DFT results

Pb₂Ti₂P₃Cl₃ in P6̄m2, at a pressure of 0.5 GPa
functional: vdW-DF-C09
density of electronic states g(E) within roughly 0.2 eV on either side of the Fermi level: 0.390 states/eV per atom

V5B2Si in I4/mcm, +2% uniaxial strain along [001]
functional: DFT (r2SCAN)
cell volume per atom: 11.2 Å3/atom
experimental value: unstrained V5B2Si (I4/mcm): volume = 11.38 Å³/atom (diffraction)

Pt6BiSb in I4mm
functional: DFT (PBEsol)
remark: doubtful: it includes the strain energy of another functional's geometry
formation energy per atom: -0.11 eV atom⁻¹

ReFe3Ge8 in C222
functional: DFT (PBEsol)
remark: doubtful: it includes the strain energy of another functional's geometry
formation energy per atom: -0.10 eV atom⁻¹

LuTlPI in R3m, -3.6% biaxial strain in the (0001) plane
functional: PBE+D3(BJ)
lowest Γ-point phonon frequency excluding acoustic modes (imaginary reported as negative): 48.88 cm^-1

CdZnSnO4 in Imma
functional: mBJ
calculated lowest direct band-gap energy E_dir: 2.473 eV

LiAu₂ in Cmmm
functional: DFT (PBEsol)
density of electronic states g(E) within roughly 0.4 eV on either side of the Fermi level: 0.254 states/eV per atom
highest Gamma-point phonon wavenumber of the calculated cell: 389.1 cm^-1

ZrNiH₂ in Cmmm
functional: TPSS
density of electronic states g(E) within roughly 0.2 eV on either side of the Fermi level: 0.444 states/eV per atom

Fe₂CoPt₂ in I4mm
functional: revTPSS
density of electronic states g(E) within roughly 0.2 eV on either side of the Fermi level: 0.681 states/eV per atom
spin polarization around the Fermi energy: -38.94 %
maximum local spin moment: 2.787 Bohr magnetons

Y₆ScAlN₈ in C2/m, +0.5% (001) biaxial strain
functional: DFT (PBEsol)
largest N–ligand distance in the first coordination shell: 2.418 angstrom
strain along the (001) plane normal: -0.302 %

anatase-type tin(IV) oxide, at a pressure of 9 GPa
functional: DFT (r2SCAN)
effective mass of electrons: 0.27 mₑ
experimental value: SnO2 (P42/mnm) at ambient pressure: electron mass = 0.3 m_e (density-of-states)

Nb₃MoO₈ in Cmmm
functional: HSEsol
magnetic moment: 0.25 Bohr magnetons per atom

ScBiTi₂O₆ in R3
functional: SevenNet-l3i5 (machine-learned potential)
G_Hill: 37.63 GPa
Hill-averaged Young's modulus: 103.8 GPa
C11: 225.4 GPa
C12: 133.8 GPa
C13: 111.4 GPa
C33: 159.0 GPa

Ge2SiN4 in R3m, +4.5% biaxial strain in the (11-20) plane
functional: GLLB-SC
effective mass of electrons: 0.26 mₑ

Co₂PtNi in Cmmm
functional: EAM (force field)
remark: without LO-TO splitting
highest Γ-point phonon frequency: 284 cm^-1

AgCu₃Ni₂Sn₂ in Amm2
functional: DFT (PBE)
calculated bandgap: 0.00 eV